Simulation summary

monoclinic PtSSe (C2/m), +1.2% isotropic strain within the (100) plane by r²SCAN+D3(BJ)-ATM+SOC -> energy relative to the unstrained cell 3.765 meV/atom, mean in-plane stress, positive in tension 2.311 GPa
orthorhombic InGa4As2Sb3 (Imm2), +1% isotropic strain within the (001) plane by MACE-MPA-0+D3(BJ) (machine-learned potential) -> volume 27.6 Å³/atom
tetragonal Rh3AgGa2 (P4/mmm) by PET-OMat-S (machine-learned potential) -> volume 14.7 Å³/atom
ZnAl2SiN4 (I-42m), on the lattice of ZnAl2GeN4 by HSE06 -> lowest optical phonon at the zone centre (negative if imaginary) 209.9 cm⁻¹
trigonal HfNb3C2P2 (P3m1) by r2SCAN -> density of states within about 0.2 eV of the Fermi level 0.241 states/eV per atom
Al2TeSe4 (I4/m), -2% uniaxial strain along [110] by PBEsol -> volume 24.7 Å³/atom
cubic NaCaCdBi (F-43m) by HSEsol -> volume 27.7 Å³/atom
orthorhombic dinickel silicide (Pmmn) by r²SCAN+rVV10 -> energy of formation -0.49 eV/atom; vs experiment: Ni2Si (Pnma): formation enthalpy = -141 kJ/mol (thermochemical value of Oelsen and Samson-Himmelstjerna)
tetragonal MgCuAl (I4mm) by HSE06 -> lowest optical phonon at the zone centre (negative if imaginary) 176.9 cm⁻¹
tetragonal SrAl2Te4 (I422) by PET-OMAD-S (machine-learned potential) -> volume 31.9 Å³/atom
rhombohedral SrMgGa2 (R3m) by SevenNet-l3i5 (machine-learned potential) -> elastic constant C44 15.28 GPa, Poisson's ratio (Hill average) 0.288, longitudinal speed of sound in a polycrystal 3.291 km/s, transverse speed of sound in a polycrystal 1.795 km/s, elastic Debye temperature 199.8 K
tetragonal Hf2Ir (I4/mmm) by HSE06 -> density of states within about 0.2 eV of the Fermi level 0.332 states/eV per atom, mean Fermi velocity 6.246 10⁵ m/s
SnSi9 (I-4) by GFN1-xTB (tight binding) -> transverse speed of sound in a polycrystal 3.998 km/s, elastic Debye temperature 468.6 K
tetragonal B5N4P (I-4) by PBEsol -> calculated band gap 2.99 eV
In2Al4P3As3 (P3m1), +2% biaxial strain in the (0001) plane by r2SCAN (remark: without LO-TO splitting) -> top optical phonon 453 cm-1
monoclinic Ga2SeTe2 (Cc), -1.5% isotropic strain within the (010) plane by PBEsol -> energy relative to the unstrained cell 2.521 meV/atom, mean in-plane stress, positive in tension -0.960 GPa
tetragonal KLiMg2As2 (P4mm) by PBEsol+D3 -> calculated band gap 1.07 eV
Cd3Hg2Se5 (I-4m2), -2% uniaxial strain along [100] by r2SCAN (remark: without LO-TO splitting) -> top optical phonon 194 cm-1
tetragonal MgAg2SnS4 (P-42m), -1% isotropic strain within the (001) plane by r2SCAN (remark: without LO-TO splitting) -> top optical phonon 352 cm-1
cubic barium aluminum tantalate (Fm-3m) by PBEsol -> shear modulus (Hill average) 104.9 GPa, Young's modulus (Hill average) 262.6 GPa, elastic constant C11 276.8 GPa, elastic constant C12 126.0 GPa, elastic constant C44 130.8 GPa
Ti3Al5 (Pmmm) by r2SCAN -> calculated band gap 0.00 eV
orthorhombic Ta3Ru4Al (Cmmm) by AM05 (remark: doubtful: it includes the strain energy of another functional's geometry) -> energy of formation -0.46 eV/atom
tetragonal PdPb2 (I4/mcm), constrained to the PdIn2 lattice by r2SCAN (remark: without LO-TO splitting) -> top optical phonon 193 cm-1
SrO2 (Immm), at 10 GPa by r2SCAN -> calculated smallest direct gap 2.825 eV